Simulation summary

[BLYP] cubic Ru2MnGe (space group Fm-3m, no. 225): lattice constant a = 6.098 Å [expt.: a = 5.985 Å (L21, 298 K)]
[MS2] hcp terbium (remark: 4f moments left out): local spin moment on Tb = 0.00 Bohr magnetons [expt.: ordered moment 9.5 μB (hcp, for Tb, neutron diffraction)]
[B3LYP] monoclinic CeWO4Cl (space group Pc, no. 7): theoretical direct band gap = 3.44 eV
[BEEF-vdW] orthorhombic PdS2 (space group Pbca): ΔHf = -0.25 eV/atom [expt.: formation enthalpy -19.4 kcal/mol (298 K)]
[vdW-DF-cx] monoclinic CeMoO4Cl (space group Pc, no. 7): ΔHf = -2.55 eV/atom
[DFT-PBE] monoclinic GaTe (space group C2/m) (remark: of the electrons alone, at long wavelengths): refractive index (RI) = 2.84, birefringence Δn = 0.718
[DFT-PBEsol] SmAlO3 (space group Pnma): V/N = 10.4 Å^3/atom [expt.: volume 10.46 Å³/atom (diffraction)]
[HSEsol] CdI2-type zirconium diselenide (remark: the highest of several in any direction): longitudinal-optical (LO) phonon frequency at the Brillouin zone center = 274 cm⁻¹